Calculated properties

Compound & Space group & System & Theory & Remark & Result & measured \\
\hline
tetragonal K$_{2}$La$_{2}$Zr$_{3}$SnO$_{12}$ & I4mm, tetragonal & - & r2SCAN+D3(BJ)-ATM & - & E$_{form}$ -3.25 eV per atom & - \\
cubic Mn$_{3}$ZnS$_{4}$ & Pm$\bar{3}$m, cubic & - & PET-OMat-S (machine-learned potential) & - & average volume per atom 16.8 Å³/atom & - \\
cubic Hf$_{3}$ZrN$_{4}$ & Pm$\bar{3}$m, cubic & - & r²SCAN & doubtful: two programs disagree under PBEsol & average volume per atom 11.6 Å³/atom & - \\
CuSnO2 & - & sheet & GGA-PBE & doubtful & DOS within ~0.4 eV of E$_{F}$ 0.346 states/eV per atom & - \\
CuInF4 & C2/m & (100) surface, 13.7 Å film & PBE+U+D3(BJ) & - & workfunction 5.78 eV & - \\
tetragonal SnGeO$_{4}$ & P$\bar{4}$2$_{1}$m, tetragonal & vanadium-for-tin substitution, 25% V substitution & HSE & - & calculated energy gap between occupied and unoccupied states 3.095 eV; net μ$_{spin}$ per cell 1 μB; largest local spin magnetic moment μ$_{spin}$ 1.001 μB & - \\
orthorhombic CuSn$_{4}$ & Ccce, orthorhombic & - & PET-OMat-S (machine-learned potential) & - & average volume per atom 25.0 Å³/atom & - \\
Co3S4 & I41/amd & neutral O interstitial, 28-atom cell & WC & - & DOS within ~0.4 eV of E$_{F}$ 0.579 states/eV per atom & - \\
C40 TaSi$_{2}$ & - & - & GGA-PBE & - & average volume per atom 14.7 Å³/atom & volume = 14.47 Å³/atom (diffraction) \\
rhombohedral HfSiC$_{2}$ & R3m, rhombohedral & - & GGA-PBE & - & calculated largest eigenvalue gap in the neighborhood of the Fermi level 1.257 eV; calculated energy gap between occupied and unoccupied states 1.257 eV & - \\
alpha-cristobalite-like CO$_{2}$ & P4$_{1}$2$_{1}$2, tetragonal & - & GGA-PBEsol & - & highest zone-center phonon frequency of the computed cell 1246 1/cm & - \\
fluorite CdF$_{2}$ & Fm$\bar{3}$m, cubic & (110) surface plane, 7.7 Å slab & HSE06@PBE & - & E$_{vac}$ − E$_{VBM}$ 9.19 eV & CdF2 (Fm-3m): ionisation energy = 11.7 eV (photoemission threshold, UPS) \\
monoclinic FeCo$_{2}$Pd$_{2}$ & C2/m, monoclinic & - & LDA & - & calculated E$_{gap}$ 0.00 eV & - \\
orthorhombic SnS & Pnma, orthorhombic & (010) surface plane, 4.0 Å slab & GGA-PBEsol & - & calculated E$_{gap}$ 1.19 eV & bulk SnS (Pnma): band gap = 1.1 eV \\
tetragonal Hf$_{3}$CN$_{2}$ & I4/mmm, tetragonal & (110) surface plane, 4.6 Å slab & GGA-PBE & - & workfunction 2.70 eV & - \\
tetragonal TiCoNiSi$_{2}$ & I$\bar{4}$m2, tetragonal & (100) surface plane, 7.1 Å slab & GGA-PBE & - & workfunction 4.44 eV & - \\
monoclinic ZrO$_{2}$ & P2$_{1}$/c, monoclinic & (001) surface plane, 5.3 Å slab & r²SCAN & doubtful: the cells may differ in a second way, such as a distortion that only some of them made, so their differences needn't come from the stated change & surface energy γ 1.37 J m-2 & ZrO2 (monoclinic, P21/c): mean surface energy = 1.9 J/m² (surface enthalpy, derived from experimental data) \\
rhombohedral LiCa$_{3}$MgB$_{3}$N$_{6}$ & R$\bar{3}$m, rhombohedral & oxygen-for-nitrogen substitution, 1 out of 12 & mBJ & - & net μ$_{spin}$ per cell 1 μB; largest local spin magnetic moment μ$_{spin}$ 0.194 μB & - \\
tetragonal Tl$_{2}$NiSnTe$_{4}$ & I$\bar{4}$2m, tetragonal & (100) surface plane, 12.5 Å slab & GGA-PBEsol & - & surface energy γ 0.25 J m-2 & - \\
orthorhombic Pb$_{3}$S$_{2}$Se & Imm2, orthorhombic & (100) surface plane, 4.3 Å slab & WC & - & E$_{vac}$ − E$_{VBM}$ 4.88 eV & - \\
orthorhombic AlTaO$_{4}$ & Pbcn, orthorhombic & (010) surface plane, 5.6 Å slab & AM05 & - & CBM depth below vacuum 3.00 eV & - \\
monoclinic TaWS$_{4}$ & Cm, monoclinic & - & rVV10 & - & DOS within ~0.2 eV of E$_{F}$ 0.410 states/eV per atom & - \\
monoclinic Sb$_{4}$Se$_{3}$Te$_{3}$ & C2/m, monoclinic & nanosheet, 2L & LDA & - & calculated direct band gap 0.324 eV & - \\
calcite-type manganese carbonate & - & neutral V$_{\mathrm{C}}$, 40-atom host supercell, chemical potentials taken from the elemental phases & GGA-PBE & - & ΔE$_{f}$ 3.32 eV & - \\